DFT results

titania [Pnma], (010) facet, 5.5 Å thick layer | Buckingham (force field) | surface energy 0.7 J/m2; vs expt.: TiO2 (rutile, P42/mnm): mean surface energy 2.2 J/m² (calorimetry)
cubic antiperovskite Ca3SnO, neutral tin vacancy (VSn), relative to the pure elements, supercell of 35 atoms | GGA-PBE (remark: doubtful: it includes the strain energy of another functional's geometry) | E_f 4.0 eV
2H-copper gallium oxide [P63/mmc], (11-20) facet, 7.4 Å thick layer | HSEsol | ionization potential 5.7 eV
AgIn [Pm] | r²SCAN | ΔH_f 0.0 eV atom⁻¹
TcNi [P4/mmm] | GGA-PBEsol | mean density of states in a window of roughly ±0.4 eV centred on E_F 1.170 states/eV per atom | intraband plasma frequency ω_p (isotropic average) 7.360 eV | ħω_p,ab 7.705 eV | ω_p ∥ c 6.616 eV | ⟨ρλ⟩ (orientational average) 4.535 10⁻¹⁶ Ω m² | bulk resistivity × MFP, basal plane 4.382 10⁻¹⁶ Ω m²
rhombohedral molybdenum(IV) sulfide, nanosheet, 4L | r²SCAN+D3(BJ)-ATM | orientationally averaged effective hole mass (harmonic average) 0.808 m_0
SrPbMgMoO6 [I-4] | CHGNet 0.3.0 (machine-learned potential) | modulus of rigidity (Hill average) 35.38 GPa | polycrystalline Young's modulus (Hill) 95.71 GPa | maximum zone-centre phonon frequency ω_max of the modelled cell 771.3 1/cm | Poisson's ratio (Hill) 0.353 | longitudinal sound speed in the polycrystalline material 4.874 km/s | transverse acoustic velocity v_T in polycrystalline form 2.326 km/s
SnPbSSe, sheet | HSE | CBM depth below vacuum 2.8 eV
SnGeSc2Sb2S8 [C222] | GGA-PBE (remark: doubtful: it includes the strain energy of another functional's geometry) | E_mix (ref. SnScSbS4 and GeScSbS4, both I-4m2) -2.800 meV per atom
Sc3Y2N5 [I4/mmm], neutral nitrogen vacancy (VN) (next to 6 Sc), relative to the pure elements, supercell of 50 atoms | r²SCAN+D3(BJ) (remark: doubtful: it includes the strain energy of another functional's geometry) | E_f 3.8 eV
InGaSSe [R3m] | rev-vdW-DF2 | m_e* 0.11 m_0
InSbTe3 [R3m], nanosheet, 2L | LDA (remark: doubtful) | workfunction 5.3 eV
Mo [Im-3m] | PET-MAD-S 1.6 (machine-learned potential) | longitudinal sound speed in the polycrystalline material 5.547 km/s | transverse acoustic velocity v_T in polycrystalline form 3.182 km/s | θ_D^el 419.3 K; vs expt.: longitudinal speed of sound 6300 m/s (typical value), transverse speed of sound 3.51 km/s, Debye temperature 474 K (from the elastic constants, on a single crystal)
GaAl6P5As2 [R3m], neutral As-on-P antisite (site 1 of 5), 42-atom cell | GGA-PBE | average outward displacement of the defect's nearest neighbors 0.063 Å | maximum atomic displacement in the host lattice 0.064 Å
silicon carbide [R-3m] | r²SCAN+D3(BJ) | theoretical width of the largest electronic gap close to E_F 0.657 eV | theoretical HOMO-LUMO gap 0.657 eV; vs expt.: SiC (6H, P63mc): band gap 3.03 eV (300 K)
Be2Cr [P63/mmc] | vdW-DF-cx (remark: doubtful) | mean density of states in a window of roughly ±0.4 eV centred on E_F 0.368 states/eV per atom
Ba2PdO3 [Immm], (100) facet, 3.9 Å thick layer | GGA-PBEsol | CBM depth below vacuum 0.9 eV
RbK2AuO [P4/mmm] | PW91 (remark: doubtful) | orientationally averaged effective hole mass (harmonic average) 1.738 m_0
PbBi [P4/mmm], (110) surface, 12.5 Å film | GGA-PBE | mean NN distance 3.429 Å | geometric slab thickness excluding atomic radii 9.918 Å | min. internuclear distance 3.333 Å
Ta2NbGe4Si2 [C222] | PET-OMat-S (machine-learned potential) | lowest zone-center optical phonon frequency (negative if imaginary) 95.91 1/cm
MnP-type platinum monogermanide [Pnma], (100) facet, 11.4 Å thick layer | GGA-PBEsol | workfunction 4.9 eV
GaAlPAs [P3m1], (11-20) surface, 9.8 Å film | r²SCAN | CBM depth below vacuum 3.8 eV
BaMoS3 [P63/mmc], (10-10) facet, 5.8 Å thick layer | CHGNet 0.3.0 (machine-learned potential) | surface energy 0.1 J/m2
Ge4H, sheet, with Br for the outermost H | optB88-vdW | workfunction 5.6 eV
InGaP2 [P3m1], (11-20) facet, 4.0 Å thick layer | GGA-PBEsol (remark: doubtful: it includes the strain energy of another functional's geometry) | surface energy 0.6 J/m2
NbSiC2 [P3m1], nitrogen atom occupying a carbon lattice site (NC) (site 5 of 6), site fraction 1/18 | r²SCAN | substitutional energy -1.3 eV
Mn2P2As3Cl3 [P31m], nanosheet, 1-layer slab | GGA-PBE | mean density of states in a window of roughly ±0.2 eV centred on E_F 0.285 states/eV per atom | spin polarization P close to the Fermi level 100 % | largest on-site spin moment 3.754 μ_B
SrInSn [P63/mmc] | GGA-PBEsol | average volume per atom 30 Å3/atom
NbW2CrP2 [P4mm] | GGA-PBE | mean density of states in a window of roughly ±0.2 eV centred on E_F 0.540 states/eV per atom | modulus of rigidity (Hill average) 122.7 GPa | polycrystalline Young's modulus (Hill) 301.5 GPa | stiffness matrix element C11 368.3 GPa | stiffness matrix element C12 118.7 GPa | stiffness matrix element C13 87.66 GPa
GaAlP2 [R3m], neutral phosphorus vacancy (VP) (next to 3 Al and 1 Ga), relative to the pure elements, supercell of 28 atoms | PBE+D3(BJ) (remark: doubtful: it includes the strain energy of another functional's geometry) | E_f 4.4 eV
Ni4AuCuSn2 [R-3m], cobalt atom occupying a nickel lattice site (CoNi) (next to 3 Au, 1 Cu, 6 Ni and 4 Sn), 6.25% Co doping | GGA-PBEsol | mean density of states in a window of roughly ±0.4 eV centred on E_F 0.589 states/eV per atom
Na3AgIn2 [Fd-3m], zinc atom occupying a silver lattice site (ZnAg), site fraction 1/4 | r²SCAN | lattice constant a 13.62 Å | average distance from the impurity site to the 6 nearest atoms 2.910 Å | ΔV_atom/V_atom -0.345 %